DFT results

[GW (G0W0@PBE)] gallium aluminum arsenide (GaAl2As3) in #156, +0.5% biaxial strain parallel to (0001): computed energy band gap = 1.76 eV
[GGA-PBE] alpha-Ga2O3: computed energy band gap = 2.75 eV; vs experiment: band gap = 5.1 eV (α, corundum)
[CHGNet 0.3.0 (machine-learned potential)] MgLaScO4 in I4mm (remark: without LO-TO splitting): maximum zone-center phonon frequency (no LO-TO splitting) = 768 cm⁻¹
[EAM (force field)] AgCuAl2 intermetallic in #10, -2.4% biaxial strain parallel to (001) (remark: doubtful: it relaxed to a cell whose proportions differ from the given one's by over 8%): lowest zone-center optical phonon frequency (negative if imaginary) = 83.18 cm⁻¹
[DFT-LDA] calcium boride (CaB6) in #221, ε_[001] = -2.25%, uniaxial: atomic volume = 9.6 Å³ per atom; vs experiment: unstrained CaB6 (Pm-3m): volume = 10.17 Å³/atom (diffraction)
[r²SCAN] NbMoPt2 intermetallic in #6: near-Fermi-level density of states (DOS, window half-width ≈ 0.2 eV) = 0.832 states/eV per atom
[SevenNet-l3i5 (machine-learned potential)] ordered In0.5Al0.25Ga0.25As in #6, ε_[100] = +0.5%, uniaxial: E_strained − E_unstrained = 0.139 meV atom⁻¹, uniaxial stress (tension positive) = 0.340 GPa
[r²SCAN] In1 N3 Si1 Zn1 in #9, -1.2% biaxial strain parallel to (001): a = 9.632 angstrom, b = 5.573 angstrom, c-axis length = 5.210 angstrom, calculated density = 5.946 g/cc, average nearest-neighbor distance ⟨dNN⟩ = 1.836 angstrom, minimum first-shell distance around In = 2.104 angstrom
[GGA-PBE] CuPt-ordered InGaSb2 in R3m, -2.4% biaxial strain in the (0001) plane: E_strained − E_unstrained = 11.14 meV atom⁻¹, average in-plane normal stress (+ tensile, − compressive) = -2.287 GPa
[GGA-PBEsol] rhombohedral BaTiO3, -1.5% biaxial strain parallel to (0001): computed minimum vertical band gap = 2.388 eV; vs experiment: unstrained BaTiO3 (P4mm): smallest direct gap = 3.05 eV (298 K, optical absorption)
[optB88-vdW] ordered Sn1.5Ge0.5SiN4 in #6, ε_[010] = +1.5%, uniaxial: CBM effective mass = 0.23 mₑ
[GW (G0W0@PBE)] rock-salt BaS: computed energy band gap = 3.53 eV; vs experiment: band gap = 3.8 eV (rock salt)
[DFT-LDA] zinc-blende CdSe: incompressibility = 59 GPa; vs experiment: CdSe (P63mc): bulk modulus = 55 GPa
[optB88-vdW] HfTiS4 in P-3m1, -1.2% uniaxial strain along [0001]: E_strained − E_unstrained = 0.475 meV atom⁻¹, uniaxial stress (tension positive) = -0.583 GPa
[PW91] Sn in #139: atomic volume = 39.0 Å³ per atom; vs experiment: Sn (I41/amd): volume = 27.05 Å³/atom (diffraction)
[GGA-PBEsol] Zr2Rh4AlSb in R-3m, +1% biaxial strain in the (0001) plane: atomic volume = 16.3 Å³ per atom
[PBE+D3(BJ)] zirconium telluride (ZrTe2) in #194: incompressibility = 34 GPa
[GGA-PBE] HfZrTi2O8 in Pm, +2% uniaxial strain along [001], other dimensions held: computed minimum vertical band gap = 3.325 eV
[rSCAN] inverse perovskite Ba3PbO: incompressibility = 38 GPa
[GGA-PBEsol] tetragonal CaTiO3 in #140, -3% [110] uniaxial strain, lateral dimensions fixed (remark: doubtful): CBM effective mass = 0.73 mₑ
[AM05] Pt3Au in Pm-3m: c44 = 87.37 GPa, ν_VRH = 0.380, longitudinal wave speed cL in a polycrystal = 4.018 km s⁻¹, isotropic aggregate VS = 1.766 km s⁻¹, Debye temperature ΘD from the average sound velocity = 238.9 K
[GGA-PBEsol] tantalum vanadium carbide (Ta3VC2) in #194: near-Fermi-level density of states (DOS, window half-width ≈ 0.4 eV) = 0.687 states/eV per atom, spin polarization near EF = -0.42 %, largest local magnetic moment (spin contribution) = 0.982 μ_B
[GFN1-xTB (tight binding)] C2 N5 Ti7 in #12, ordered C2/m structure with 48% unlike-atom pairs: atomic volume = 9.4 Å³ per atom
[GGA-PBEsol] ordered Sc0.5In0.5N in #123: incompressibility = 194 GPa